r2SCAN+SOC predicts that Hf2ZrN (space group Cmmm) has a density of states within about 0.4 eV of the Fermi level of 0.492 states/eV per atom.

HSE06 hybrid DFT predicts that InGaBiAs (space group P-4m2) (2/2 SL) has a density of states within about 0.4 eV of the Fermi level of 0.059 states/eV per atom.

DFT (PBEsol) gives La2TeSO2 (space group Aem2) (2 + 2 superlattice) a density of states within about 0.4 eV of the Fermi level of 0.059 states/eV per atom.

optB86b-vdW gives VMoNi4 (space group Pmmm) (1/1 SL) a density of states within about 0.4 eV of the Fermi level of 0.810 states/eV per atom.

r2SCAN meta-GGA predicts that Hf2RhAu3 (space group P4mm) has a density of states within about 0.4 eV of the Fermi level of 0.402 states/eV per atom.

r2SCAN meta-GGA predicts that iron hemiboride (space group I4/mcm) has a density of states within about 0.4 eV of the Fermi level of 0.490 states/eV per atom, a spin polarisation near the Fermi level of -33.88 % and a largest spin moment on one atom of 2.324 μB. When it is measured, the ordered moment is 1.9 μB (tetragonal CuAl2-type, for Fe).

r2SCAN meta-GGA gives Zr2Ta2FeCo (space group P422) (2/2 SL) a density of states within about 0.4 eV of the Fermi level of 1.084 states/eV per atom.

WC predicts that Ta4CuGa (space group I422) has a density of states within about 0.4 eV of the Fermi level of 0.722 states/eV per atom.

SCAN gives Ti4ZnRh (space group P4/mmm) (1/1 SL) a density of states within about 0.4 eV of the Fermi level of 0.639 states/eV per atom.

rev-vdW-DF2 predicts that tantalum(IV) selenide (space group R-3m) has a density of states within about 0.4 eV of the Fermi level of 0.487 states/eV per atom.

MGGAC predicts that hexagonal tungsten mononitride (space group P-6m2) has a density of states within about 0.4 eV of the Fermi level of 0.519 states/eV per atom.

DFT (PBEsol) predicts that titanium(III) nitride (space group P-62m) has a density of states within about 0.4 eV of the Fermi level of 0.672 states/eV per atom.

DFT (PBEsol) predicts that CoNiSi2 (space group P2_1) has a density of states within about 0.4 eV of the Fermi level of 0.360 states/eV per atom.

DFT-LDA gives HgSnSe (space group Cmme) a density of states within about 0.4 eV of the Fermi level of 0.165 states/eV per atom.

BEEF-vdW predicts that ZrVTe4 (space group P-3m1) (2/2 SL) has a density of states within about 0.4 eV of the Fermi level of 0.641 states/eV per atom, a spin polarisation near the Fermi level of 52.97 % and a largest spin moment on one atom of 1.541 μB.

DFT (PBEsol) gives TaCo3 (space group I4/mmm) a density of states within about 0.4 eV of the Fermi level of 1.266 states/eV per atom.

HSE06 hybrid DFT gives Mg2Y3Al (space group P-3m1) a density of states within about 0.4 eV of the Fermi level of 0.655 states/eV per atom.

r2SCAN meta-GGA gives Zn2SiGeP4 (space group Pm) (1/1 SL) a density of states within about 0.4 eV of the Fermi level of 0.112 states/eV per atom.

r2SCAN meta-GGA predicts that SrPt2SnSi (space group P4/nmm) (remark: doubtful: the cells may differ in a second way, such as a distortion that only some of them made, so their differences needn't come from the stated change) has a density of states within about 0.4 eV of the Fermi level of 0.410 states/eV per atom.

r2SCAN meta-GGA predicts that PdCuSe4 (space group P2/m) has a density of states within about 0.4 eV of the Fermi level of 0.421 states/eV per atom.

HSE06 hybrid DFT gives FeIr4ZnGa2 (space group P4/mmm) a density of states within about 0.4 eV of the Fermi level of 0.141 states/eV per atom, a spin polarisation near the Fermi level of 18.77 % and a largest spin moment on one atom of 3.647 μB.

DFT-LDA gives WNbS4 (space group P-6m2) a density of states within about 0.4 eV of the Fermi level of 0.381 states/eV per atom.

rev-vdW-DF2 predicts that NbMoSe4 (space group R3m) (4/4 SL) has a density of states within about 0.4 eV of the Fermi level of 0.395 states/eV per atom.

LDA+SOC predicts that MoIr2Ga (space group P4/mmm) has a density of states within about 0.4 eV of the Fermi level of 0.467 states/eV per atom.